{"compound": "(0001) GaTi₂C MAX phase surface", "method": "r2SCAN", "γ_surf [J/m^2]": 2.3}
{"compound": "NiY₃", "space_group": "Pnma", "method": "r2SCAN", "magnetic moment [μB per atom]": 0.2}
{"compound": "(100) Ga₂Sr₃O₆ surface", "space_group": "I4/mmm", "method": "r2SCAN+rVV10", "γ_surf [J/m^2]": 1.1}
{"compound": "ceria (CeO₂)", "space_group": "Fm-3m", "method": "HSE06", "theoretical direct band gap [eV]": 3.67, "measured": "smallest direct gap 3.27 eV (cubic fluorite, powder, UV-vis absorption)"}
{"compound": "(110) MgCaLiSiN₃ surface", "space_group": "C2/m", "method": "r2SCAN", "γ_surf [J/m^2]": 1.4}
{"compound": "La2TiN3", "space_group": "Cmcm", "system": "(101) surface", "method": "r2SCAN", "γ_surf [J/m^2]": 0.9}
{"compound": "RhLaTe", "space_group": "P6₃/mmc", "method": "r2SCANh", "density [g cm⁻³]": 8.38, "formation energy with respect to competing phases [meV per atom]": -10}
{"compound": "PbPtZr", "space_group": "F-43m", "method": "r2SCAN", "K0 [GPa]": 134}
{"compound": "Zn₂GeSiP₄", "space_group": "I-4", "method": "AFQMC on cohesion (against r2SCAN)", "ΔE_coh (AFQMC − DFT) [eV/atom]": 0.05}
{"compound": "BI₃ (boron triiodide)", "space_group": "P6₃/m", "system": "(0001) face", "method": "r2SCAN+rVV10", "γ_surf [J/m^2]": 0.1}
{"compound": "Cu₃AsO₄", "space_group": "I-42m", "method": "HSE06", "theoretical E_gap [eV]": 0.4}
{"compound": "CuSiO₃ (copper metasilicate)", "space_group": "Pmma", "method": "r2SCAN+U+rVV10", "largest local moment [Bohr magnetons]": 0.74, "volume magnetization μ0M [T]": 0.00, "energy gain of the FM state over the most stable alternative spin configuration [meV per magnetic atom]": -2}